Calculated properties

Q: What does hybrid DFT (HSE06) give for Zr3B4 [Immm] (on the lattice of Ti3B4)?
A: The density of states within about 0.2 eV of the Fermi level is 0.319 states/eV per atom.

Q: What does DFT-LDA give for AlPd2Nb [No. 123]?
A: The elastic constant C13 is 179.1 GPa, the elastic constant C33 is 277.6 GPa, the elastic constant C44 is 124.8 GPa, the Poisson's ratio (Hill average) is 0.321, the longitudinal speed of sound in a polycrystal is 5.818 km/s and the transverse speed of sound in a polycrystal is 2.986 km/s.

Task: estimate the DFT (r2SCAN) result for Fe2SrPAs [No. 107].
Answer: volume 17 Å³ per atom

Task: estimate the DFT (PBEsol) result for BiTlF6 [R-3] (+1.2% biaxial strain in the (10-10) plane).
Answer: calculated band gap 2.2 eV

Q: What does DFT (PBEsol) give for In2Ag2SeS3 [No. 6]?
A: The calculated band gap is 0.0 eV.

Q: What does MACE-MPA-0 (machine-learned potential) give for Co4Ni6CuAg [I4/mmm]?
A: The energy of formation is 0.1 eV per atom.

Q: What does DFT (r2SCAN) give for Hf4CN3 [No. 221]?
A: The volume is 12 Å³ per atom.

Q: What does SCAN give for Mg2TiO4 [C2/m] (on the lattice of Mg2ZrO4)?
A: The calculated smallest direct gap is 2.903 eV.

Q: What does HISS+SOC give for Cu2AuMg [No. 139]?
A: The volume is 15 Å³ per atom.

Task: estimate the hybrid DFT (HSE06) result for titanite-type CaSi2O5 [C2/c].
Answer: calculated smallest direct gap 7.190 eV

Q: What does HISS give for Hf2PdIn [P4/mmm]?
A: The volume is 20 Å³ per atom.

Task: estimate the DFT (r2SCAN) result for GaAl2N3 [P63mc].
Answer: volume 11 Å³ per atom

Q: What does r2SCAN+rVV10 give for CdSnSb2 [I-42d] (+2.4% biaxial strain in the (100) plane, other dimensions held)?
A: The energy relative to the unstrained cell is 11.42 meV/atom and the mean in-plane stress, positive in tension is 2.105 GPa.

Task: estimate the DFT (PBEsol) result for Co3Pt6CuNi2 [C2/m].
Answer: density of states within about 0.4 eV of the Fermi level 1.147 states/eV per atom, spin polarisation near the Fermi level -52.05 %, shear modulus (Hill average) 111.5 GPa, Young's modulus (Hill average) 291.2 GPa, highest zone-centre vibration of the computed cell 255.4 cm⁻¹ and largest spin moment on one atom 1.925 μB

Task: estimate the vdW-DF result for In3Ru [No. 136] (under uniaxial strain of +2.4% in the [110] direction, other dimensions fixed).
Answer: energy relative to the unstrained cell 5.409 meV/atom and uniaxial stress, positive in tension 2.849 GPa

Task: estimate the PET-OMat-S (machine-learned potential) result for ZnMn2SnO6 [R3].
Answer: shear modulus (Hill average) 53.99 GPa, Young's modulus (Hill average) 143.6 GPa, elastic constant C11 257.5 GPa, elastic constant C12 121.6 GPa, elastic constant C13 87.62 GPa and elastic constant C33 183.3 GPa

Q: What does hybrid DFT (HSE06) give for Sn5Ge4Pb3 [No. 8]?
A: The volume is 32 Å³ per atom.

Q: What does BLYP give for Al5As4Sb [No. 82] (-1.6% [001] uniaxial strain)?
A: The calculated smallest direct gap is 2.058 eV.

Task: estimate the DFT (PBEsol) result for AlNi4Sc [No. 65].
Answer: volume 13 Å³ per atom

Task: estimate the DFT (r2SCAN) result for BaMg2O3 [Immm] (at 12 GPa).
Answer: longest distance from Mg to its first shell of neighbours 2.049 Å and change in volume -8.224 %

Task: estimate the DFT (PBEsol) result for In5Mg3Ni4 [No. 215] (keeping the Pt4Mg3In5 lattice) (remark: without LO-TO splitting).
Answer: top optical phonon 198 cm⁻¹

Q: What does DFT-LDA give for CuCo2Ni3 [No. 164] (keeping the Ti3Co2Cu lattice)?
A: The density of states within about 0.2 eV of the Fermi level is 2.358 states/eV per atom, the spin polarisation near the Fermi level is -84.30 % and the largest spin moment on one atom is 1.881 μB.

Q: What does DFT (r2SCAN) give for K5AuBi2 [R-3m]?
A: The lowest optical phonon at the zone centre (negative if imaginary) is 27.10 cm⁻¹.

Task: estimate the HISS result for FeRu3Ga12 [Amm2] (+3.6% biaxial strain in the (001) plane).
Answer: volume 18 Å³ per atom

Task: estimate the r2SCAN-L result for SnZrHfN [No. 187].
Answer: volume 17 Å³ per atom

Task: estimate the PET-OMat-S (machine-learned potential) result for Al6HfY [No. 187].
Answer: shear modulus (Hill average) 44.06 GPa, Young's modulus (Hill average) 112.4 GPa, elastic constant C11 125.9 GPa, elastic constant C12 57.50 GPa, elastic constant C13 62.18 GPa and elastic constant C33 137.6 GPa

Task: estimate the GFN1-xTB (tight binding) result for Ag2ZnI4 [I-4].
Answer: bulk modulus 13 GPa

In experiments on BN (F-43m) at ambient pressure, the volume is 5.91 Å³/atom (diffraction).
Q: What does rev-vdW-DF2 give for BN [No. 42] (under 0.5 GPa)?
A: The volume is 9 Å³ per atom.

Task: estimate the hybrid DFT (HSE06) result for GaPbCsCl6 [No. 149].
Answer: calculated smallest direct gap 4.782 eV

Q: What does r2SCAN+D3(BJ) give for Zn2HgMgS4 [No. 121]?
A: The mean electron mass is 0.21 electron masses.

Task: estimate the PET-OMAD-S (machine-learned potential) result for NiRuMo2 [No. 123] (remark: without LO-TO splitting).
Answer: top optical phonon 223 cm⁻¹

Q: What does BEEF-vdW give for CrMoPd8 [P4/m] (remark: not the ground state)?
A: The energy of formation is -0.1 eV per atom.